Relaxed structures from a DFT study of Zn on Ti's site in SrTiO3 (Pm-3m)

They can include metastable forms and reference structures, such as a clean host or a free molecule. Learned potentials proposed many of the starting structures, and made any amorphous part.

A periodic cell (O36Sr12Ti11Zn), relaxed in r2SCAN with forces of up to 0.28 eV/Å left:
60
Lattice="3.9067 7.8133 3.9067 3.9067 3.9067 -7.8133 -3.9067 7.8133 -3.9067" pbc="T T T"
O -0.002 9.829 -9.77
O 1.956 9.819 -7.789
O 1.777 13.577 -7.774
Sr 0.044 11.599 -7.683
O 2.025 15.639 -5.961
Ti 1.804 6.07 -5.864
O 2.327 7.82 -5.944
Ti 5.787 9.72 -5.872
O 3.894 10.042 -5.863
Ti 1.925 13.633 -5.918
O 3.872 13.569 -5.935
O 2.023 4.019 -5.759
O 3.319 4.811 -5.841
O -0.012 6.077 -5.83
O 5.572 7.874 -5.786
O 0.025 9.586 -5.826
Ti -1.985 9.752 -5.823
Ti 1.971 9.793 -5.843
O 5.762 15.628 -5.81
O 1.787 11.713 -5.726
O -2.069 9.843 -3.952
Sr 3.87 15.654 -3.974
Sr -0.031 3.917 -3.883
O 1.949 6.061 -3.914
O 2.009 9.649 -3.916
O 5.876 9.884 -3.911
Sr -0.069 11.716 -3.897
Sr 3.907 11.742 -3.946
O 5.789 13.679 -3.904
O 1.991 13.791 -3.917
O 1.985 17.517 -3.925
Sr 3.909 7.845 -3.834
Sr -0.077 7.877 -3.833
O 2.11 11.769 -2.084
O -0.011 2.085 -2.003
O 2.08 3.924 -2.047
O 0.015 5.763 -1.986
Ti -1.97 5.912 -1.982
Ti 1.96 5.878 -1.972
O -1.835 7.758 -2.02
Ti 5.887 9.676 -1.955
Ti 1.934 9.801 -1.957
O 0.091 9.956 -1.968
O -0.019 13.537 -1.999
Ti 1.891 13.661 -2.008
O 3.885 5.98 -1.875
Zn -1.894 9.776 -1.948
O 3.989 9.851 -1.95
O 1.812 15.634 -1.92
O 1.918 7.861 -1.844
Sr 0.013 3.953 -0.112
Sr 0.01 15.547 -0.148
O 1.896 5.807 -0.009
Sr 0.001 7.832 -0.048
Sr 3.878 7.826 0.006
O 1.974 9.9 -0.019
Sr 0.003 11.706 -0.017
O 1.922 13.592 -0.031
O 2.079 7.861 1.872
Ti 1.944 9.779 1.937

A periodic cell (O36Sr12Ti11Zn, charge +1, atomic moments summing to 0.9 μB), relaxed in r2SCAN with forces of up to 0.14 eV/Å left:
60
Lattice="3.9067 7.8133 3.9067 3.9067 3.9067 -7.8133 -3.9067 7.8133 -3.9067" pbc="T T T"
O -0.005 9.834 -9.758
Ti 1.929 9.819 -9.777
O 1.945 9.807 -7.789
O 1.77 13.606 -7.806
Sr 0.038 11.614 -7.677
O 3.284 4.781 -5.856
Ti 1.796 6.061 -5.863
O 2.299 7.819 -5.917
Ti 5.801 9.727 -5.886
O 3.906 9.997 -5.87
Ti 1.931 13.64 -5.909
O 3.875 13.59 -5.95
O 2.015 15.636 -5.939
O 1.995 4.003 -5.797
O -0.019 6.064 -5.829
O 5.576 7.837 -5.823
O 0.023 9.621 -5.798
Ti -1.98 9.768 -5.844
Ti 1.97 9.791 -5.841
O 1.832 11.721 -5.759
O 5.77 15.645 -5.84
Sr 3.869 15.659 -3.969
Sr -0.032 3.92 -3.883
O 1.952 6.022 -3.916
O 2.02 9.694 -3.913
O -2.103 9.794 -3.923
O 5.883 9.833 -3.917
Sr -0.045 11.723 -3.902
Sr 3.913 11.736 -3.947
O 5.786 13.714 -3.911
O 1.988 13.771 -3.923
O 1.988 17.533 -3.907
Sr -0.07 7.878 -3.832
Sr 3.904 7.857 -3.834
O -0.008 2.068 -1.991
O 2.059 3.921 -2.011
O 0.01 5.789 -1.976
Ti 1.954 5.885 -1.976
O -1.834 7.788 -1.998
Ti 5.883 9.676 -1.966
Ti 1.94 9.8 -1.956
O 0.093 9.946 -1.97
O 2.107 11.775 -2.038
O -0.018 13.545 -2.001
Ti 1.897 13.658 -2.004
O 3.895 5.951 -1.896
O 1.936 7.86 -1.871
Zn -1.897 9.779 -1.949
O 3.994 9.856 -1.947
O 1.834 15.636 -1.936
Sr 0.014 15.547 -0.157
Sr 0 3.962 -0.108
O 1.918 5.828 -0.011
Sr 0.01 7.827 -0.043
Sr 3.875 7.822 0
O 1.983 9.863 -0.012
Sr 0.009 11.707 -0.021
O 1.916 13.644 -0.021
O 2.065 7.846 1.897
Ti 1.941 9.781 1.94

A periodic cell (O78Sr26Ti25Zn), relaxed in r2SCAN:
130
Lattice="11.72 3.9067 0 0 11.72 -3.9067 3.9067 0 11.72" pbc="T T T"
O 3.933 9.683 -1.956
Ti 9.756 9.7 -1.961
Ti 1.945 9.83 -1.955
Ti 5.847 9.773 -1.963
O 2.079 11.656 -1.99
O 9.809 11.708 -2.002
Ti 9.797 13.545 -1.955
O 1.909 7.782 -1.93
O 7.822 9.812 -1.941
O 5.868 11.737 -1.899
O 11.734 13.695 -1.948
O 7.918 13.766 -1.944
Sr 7.746 7.829 -0.078
Sr 11.739 7.839 -0.092
O 1.801 1.961 -0.037
Sr 3.882 3.895 -0.012
Sr 7.799 3.892 -0.038
O 1.923 5.82 0.003
O 5.85 5.924 0.001
O 9.742 5.889 0.012
Sr 3.884 7.808 -0.02
O 5.862 9.713 -0.007
O 1.964 9.777 0.018
O 9.786 9.812 0.008
Sr 3.904 11.717 -0.019
Sr 7.802 11.716 -0.008
Sr 11.76 11.71 -0.004
O 9.806 13.596 0.011
O 4.017 2.11 1.938
O 6.022 3.943 1.888
Ti 5.767 5.847 1.945
Ti 9.616 6.054 1.932
O 2.137 7.82 1.932
O 10.123 7.811 1.913
O 7.835 9.533 1.931
O 6.031 11.706 1.901
Zn 2.037 1.949 1.958
Ti 5.854 1.981 1.965
O 1.646 3.937 1.994
O 9.827 3.984 2.022
O 11.107 4.762 1.985
O 3.878 5.661 1.951
Ti 1.885 5.778 1.962
O 7.79 6.062 1.957
O 5.662 7.808 1.989
Ti 1.985 9.696 1.977
Ti 5.857 9.74 1.95
Ti 9.758 9.826 1.958
O 3.924 9.933 1.953
O 11.707 10.026 1.975
O 9.565 11.71 2.026
O 11.721 13.521 1.988
Ti 9.756 13.683 1.962
O 5.913 2.001 3.899
Sr 3.886 3.869 3.922
Sr 7.792 3.9 3.937
O 5.839 5.815 3.897
O 9.739 5.994 3.91
Sr 3.892 7.786 3.924
O 9.754 9.679 3.909
O 5.888 9.782 3.89
O 13.671 9.807 3.922
Sr 3.9 11.712 3.894
Sr 7.785 11.732 3.948
Sr 11.722 11.722 3.933
O 13.697 13.614 3.923
O 9.746 13.731 3.914
O 1.808 1.897 3.952
Sr 7.76 7.839 3.967
Sr 11.727 7.832 3.991
Sr 11.794 3.788 4.064
O 3.903 1.818 5.818
O 9.878 3.899 5.795
O 7.798 5.739 5.848
Ti 13.662 5.816 5.815
Ti 9.765 5.867 5.849
O 5.948 7.798 5.817
O 13.775 7.81 5.842
O 3.916 9.673 5.846
O 9.845 11.715 5.792
O 11.729 13.746 5.843
Ti 5.869 1.932 5.879
O 7.819 2.097 5.854
O 5.73 3.899 5.877
O 13.552 3.894 5.949
Ti 5.859 5.836 5.859
O 3.899 5.958 5.871
O 11.685 5.961 5.923
O 11.714 9.669 5.867
Ti 13.681 9.739 5.869
Ti 5.863 9.755 5.854
O 7.816 9.844 5.867
Ti 9.757 9.767 5.865
O 5.795 11.698 5.852
O 13.583 11.715 5.92
Ti 13.665 13.638 5.866
Ti 9.764 13.67 5.874
O 9.659 7.814 5.964
Sr 3.955 11.639 7.674
O 5.863 1.908 7.787
Sr 3.908 3.88 7.803
Sr 7.798 3.908 7.827
Sr 11.715 3.899 7.823
O 9.716 5.774 7.824
O 5.865 5.879 7.805
O 13.653 5.904 7.827
Sr 3.932 7.785 7.806
Sr 7.802 7.812 7.829
Sr 11.717 7.794 7.809
O 5.863 9.707 7.797
O 13.664 9.729 7.821
O 9.769 9.851 7.815
Sr 7.803 11.736 7.834
Sr 11.709 11.693 7.809
O 9.841 13.602 7.808
O 13.709 13.715 7.816
O 3.882 2.006 9.71
O 5.918 3.889 9.717
O 13.74 3.901 9.749
Ti 13.672 5.824 9.735
O 9.842 7.806 9.691
O 7.808 1.872 9.819
Ti 5.843 1.964 9.823
O 9.692 3.893 9.845
O 3.9 5.79 9.751
O 11.705 5.777 9.763
Ti 5.862 5.89 9.762
O 7.805 5.901 9.789
Ti 9.756 5.852 9.752
O 13.599 7.813 9.803

A periodic cell (O78Sr26Ti25Zn, charge -1, atomic moments summing to 0.9 μB), relaxed in r2SCAN:
130
Lattice="11.72 3.9067 0 0 11.72 -3.9067 3.9067 0 11.72" pbc="T T T"
O 11.715 13.761 -2.055
O 1.838 7.787 -1.986
Ti 1.936 9.801 -1.952
Ti 5.844 9.766 -1.952
O 7.813 9.85 -2.047
Ti 9.763 9.768 -1.952
O 5.77 11.702 -1.969
Ti 9.735 13.676 -1.95
O 3.915 9.625 -1.864
O 2.071 11.638 -1.937
O 9.875 11.707 -1.934
O 7.84 13.543 -1.858
O 11.714 9.638 -1.849
O 1.852 1.923 -0.083
Sr 0.01 0.023 0.02
Sr 3.88 3.896 0.016
Sr 7.815 3.909 -0.003
O 5.738 5.849 -0.005
O 2.04 5.895 -0.007
O 9.827 5.874 0.001
Sr 3.9 7.809 0.005
Sr 7.816 7.814 -0.004
Sr 11.735 7.787 0.02
O 1.855 9.729 0.006
O 5.949 9.771 -0.006
O 9.667 9.76 0.005
Sr 3.882 11.745 -0.021
Sr 7.8 11.72 0.003
Sr 11.715 11.723 -0.006
O 9.878 13.683 0.003
O 3.988 2.065 1.846
O 3.901 9.894 1.848
O 9.624 3.898 1.946
O 1.823 3.985 1.937
Ti 5.88 5.857 1.949
Ti 9.797 5.854 1.948
O 7.776 5.989 1.857
O 5.74 7.825 1.931
O 11.701 9.908 1.864
O 9.649 11.731 1.946
Zn 1.943 1.949 1.953
Ti 5.817 1.959 1.957
O 5.991 3.914 1.959
Ti 1.96 5.821 1.951
O 2.059 7.838 1.986
O 9.844 7.831 1.968
Ti 1.951 9.745 1.956
O 7.802 9.682 2.045
Ti 5.854 9.765 1.951
Ti 9.773 9.767 1.951
O 5.959 11.722 1.954
Ti 9.763 13.673 1.953
O 11.626 5.745 2.059
O 3.901 5.768 2.052
O 11.719 13.579 2.054
O 5.789 1.938 3.904
Sr 3.885 3.88 3.883
Sr 7.8 3.903 3.909
Sr 11.733 3.914 3.889
O 5.94 5.875 3.904
O 9.625 5.859 3.919
Sr 3.905 7.801 3.904
Sr 7.812 7.815 3.899
Sr 11.738 7.785 3.882
O 5.76 9.745 3.895
O 9.85 9.778 3.909
O 13.57 9.77 3.923
Sr 3.9 11.722 3.904
Sr 7.805 11.73 3.911
Sr 11.722 11.714 3.908
O 9.684 13.673 3.902
O 13.78 13.687 3.916
O 2.044 1.981 3.989
O 7.819 2.065 5.766
O 5.747 3.909 5.827
Ti 13.669 5.843 5.823
O 3.896 5.961 5.766
O 11.697 5.967 5.786
O 7.811 9.867 5.761
O 5.758 11.705 5.809
O 11.725 13.776 5.753
Ti 5.854 1.951 5.877
O 9.864 3.911 5.862
O 13.557 3.907 5.868
Ti 5.854 5.857 5.859
Ti 9.758 5.859 5.852
O 5.954 7.807 5.858
O 9.654 7.815 5.855
O 13.764 7.826 5.91
Ti 5.854 9.773 5.858
Ti 9.762 9.766 5.859
Ti 13.67 9.758 5.861
O 9.868 11.718 5.864
O 13.569 11.724 5.86
Ti 9.765 13.672 5.867
Ti 13.67 13.674 5.86
O 3.909 1.856 5.973
O 7.798 5.757 5.967
O 3.908 9.663 5.953
O 11.712 9.667 5.957
O 5.961 1.969 7.784
Sr 3.904 3.904 7.814
Sr 7.809 3.905 7.822
Sr 11.713 3.907 7.803
O 5.743 5.845 7.803
O 13.561 5.842 7.841
O 9.84 5.859 7.816
Sr 3.898 7.823 7.816
Sr 7.801 7.819 7.812
Sr 11.718 7.801 7.806
O 5.953 9.761 7.796
O 9.672 9.756 7.81
O 13.762 9.787 7.824
Sr 7.784 11.745 7.837
Sr 11.711 11.718 7.82
O 9.896 13.674 7.8
O 13.582 13.657 7.815
O 3.894 2.051 9.653
Ti 13.669 5.861 9.748
O 7.803 5.953 9.664
O 7.827 1.843 9.838
Ti 5.854 1.967 9.802
O 5.966 3.904 9.757
O 9.659 3.901 9.763
O 13.776 3.902 9.799
Ti 5.853 5.879 9.763
Ti 9.761 5.858 9.765
O 9.873 7.801 9.772
O 13.563 7.809 9.765
O 11.704 5.746 9.859

A periodic cell (O36Sr12Ti11Zn), relaxed in HSE06 with forces of up to 0.11 eV/Å left:
60
Lattice="3.9067 7.8133 3.9067 3.9067 3.9067 -7.8133 -3.9067 7.8133 -3.9067" pbc="T T T"
O 0.001 9.815 -9.769
O 1.954 9.806 -7.783
O 1.789 13.598 -7.762
Sr 0.036 11.597 -7.688
O 3.262 4.781 -5.85
Ti 1.788 6.071 -5.865
O 2.3 7.813 -5.922
Ti 5.779 9.713 -5.871
O 3.893 10.016 -5.862
Ti 1.925 13.629 -5.93
O 3.868 13.588 -5.934
O 2.016 15.641 -5.938
O 2.015 4.026 -5.783
O -0.014 6.072 -5.828
O 5.59 7.887 -5.804
O 0.029 9.607 -5.826
Ti -1.992 9.744 -5.814
Ti 1.965 9.8 -5.844
O 1.804 11.713 -5.754
O 5.775 15.626 -5.831
O -2.059 9.835 -3.965
Sr 3.91 11.74 -3.958
Sr 3.868 15.656 -3.974
Sr -0.04 3.911 -3.867
O 1.945 6.044 -3.912
O 2.015 9.679 -3.917
O 5.879 9.863 -3.912
Sr -0.061 11.722 -3.906
O 5.784 13.705 -3.904
O 1.987 13.764 -3.909
O 1.985 17.539 -3.933
Sr -0.078 7.876 -3.831
Sr 3.904 7.856 -3.83
O 2.116 11.774 -2.054
O -0.009 2.075 -1.993
O 2.067 3.93 -2.036
O 0.019 5.774 -1.978
Ti -1.971 5.923 -1.988
Ti 1.96 5.876 -1.977
O -1.842 7.748 -2.005
Ti 1.94 9.798 -1.951
O 3.998 9.84 -1.958
O 0.119 9.949 -1.969
O -0.014 13.551 -1.995
Ti 1.88 13.654 -2.018
O 3.885 5.964 -1.88
O 1.93 7.864 -1.869
Ti 5.883 9.657 -1.95
Zn -1.858 9.779 -1.946
O 1.815 15.639 -1.935
Sr 0.008 15.538 -0.152
Sr -0.001 3.969 -0.119
O 1.903 5.828 -0.007
Sr 0.018 7.824 -0.041
Sr 3.867 7.821 0.008
O 1.983 9.878 -0.016
Sr 0.02 11.713 -0.01
O 1.925 13.619 -0.028
O 2.067 7.87 1.893
Ti 1.943 9.781 1.944

A periodic cell (O36Sr12Ti11Zn), relaxed in DD-RSH-CAM with forces of up to 0.12 eV/Å left:
60
Lattice="3.9067 7.8133 3.9067 3.9067 3.9067 -7.8133 -3.9067 7.8133 -3.9067" pbc="T T T"
O 0 9.807 -9.767
O 1.953 9.802 -7.784
O 1.806 13.605 -7.753
Sr 0.038 11.603 -7.692
O 3.237 4.78 -5.852
Ti 1.774 6.067 -5.865
O 2.269 7.812 -5.917
Ti 5.785 9.719 -5.871
O 3.895 9.995 -5.867
Ti 1.924 13.631 -5.925
O 3.871 13.6 -5.926
Ti 5.847 13.689 -5.867
O 2.01 15.641 -5.927
O 2.002 4.028 -5.79
O -0.022 6.064 -5.831
O 5.61 7.897 -5.811
O 0.03 9.626 -5.832
Ti -1.991 9.748 -5.82
Ti 1.966 9.8 -5.844
O 1.82 11.712 -5.766
O 5.783 15.626 -5.838
O -2.045 9.833 -3.978
Sr 3.905 11.736 -3.963
Sr 3.866 15.657 -3.973
Sr -0.046 3.907 -3.857
O 1.933 6.042 -3.915
O 2.022 9.692 -3.918
O 5.879 9.855 -3.909
Sr -0.059 11.722 -3.908
O 5.777 13.716 -3.903
O 1.978 13.751 -3.906
O 1.983 17.544 -3.937
Sr -0.081 7.882 -3.83
Sr 3.908 7.859 -3.834
O -0.011 2.065 -1.987
O 2.054 3.934 -2.037
O 0.018 5.78 -1.974
Ti -1.97 5.919 -1.984
Ti 1.96 5.881 -1.98
O -1.848 7.739 -2.005
Ti 5.885 9.652 -1.951
Ti 1.952 9.799 -1.952
O 4.002 9.832 -1.959
O 0.137 9.936 -1.971
O 2.109 11.774 -2.039
O -0.012 13.564 -1.992
Ti 1.883 13.658 -2.012
O 3.884 5.952 -1.891
O 1.938 7.863 -1.88
Zn -1.835 9.779 -1.947
O 1.82 15.641 -1.939
Sr 0.002 3.975 -0.118
Sr 0.01 15.537 -0.147
O 1.908 5.836 -0.01
Sr 0.018 7.825 -0.04
Sr 3.862 7.816 0.011
O 1.987 9.866 -0.012
Sr 0.023 11.709 -0.014
O 1.922 13.625 -0.026
O 2.055 7.87 1.905

A periodic cell (O36Sr12Ti11Zn, charge -1, net moment 1 μB), relaxed in DD-RSH-CAM:
60
Lattice="3.9067 7.8133 3.9067 3.9067 3.9067 -7.8133 -3.9067 7.8133 -3.9067" pbc="T T T"
O 0.018 9.802 -9.763
O 1.974 9.795 -7.79
Sr 0.031 11.687 -7.778
Sr 3.907 15.605 -7.803
O 1.953 13.591 -7.698
Ti 1.834 5.903 -5.85
O 2.17 7.788 -5.908
O 0.045 9.625 -5.867
Ti 5.821 9.73 -5.852
O 3.911 9.951 -5.863
Ti 1.955 13.651 -5.888
O 2.037 15.642 -5.9
O 2.01 3.981 -5.779
O 3.831 5.68 -5.847
O 0.006 5.985 -5.842
O 5.672 7.904 -5.774
Ti -1.948 9.758 -5.814
Ti 1.968 9.77 -5.85
O 1.839 11.699 -5.752
O 3.914 13.577 -5.846
Ti 5.869 13.671 -5.848
O 5.796 15.593 -5.804
O -1.928 9.844 -4.002
Sr 0 3.886 -3.876
O 1.931 5.966 -3.887
Sr -0.034 7.849 -3.854
Sr 3.918 7.825 -3.853
O 2.012 9.677 -3.911
O 5.88 9.868 -3.892
Sr -0.021 11.71 -3.892
Sr 3.907 11.712 -3.924
O 5.837 13.633 -3.894
O 1.97 13.735 -3.874
Sr 3.895 15.638 -3.941
O 1.985 17.539 -3.926
O 0.019 2.05 -1.957
O 2.087 3.916 -2.038
Ti -1.943 5.883 -1.962
Ti 1.969 5.863 -1.957
O -1.846 7.7 -2.011
O 0.138 9.891 -1.956
O 2.104 11.737 -2.024
Ti 1.906 13.661 -1.967
O 0.028 5.739 -1.939
O 3.906 5.949 -1.916
O 1.922 7.821 -1.872
O 3.973 9.745 -1.947
Ti 5.883 9.742 -1.931
Zn -1.864 9.763 -1.939
Ti 1.951 9.782 -1.943
O 0.009 13.562 -1.946
O 1.855 15.618 -1.905
Sr 0.016 3.924 -0.041
O 1.954 5.809 0.006
Sr 0.013 7.825 -0.016
Sr 3.905 7.819 0.012
O 1.993 9.835 0.008
O 1.966 13.582 -0.009
Sr -0.001 15.609 -0.023
O 2.08 7.843 1.904
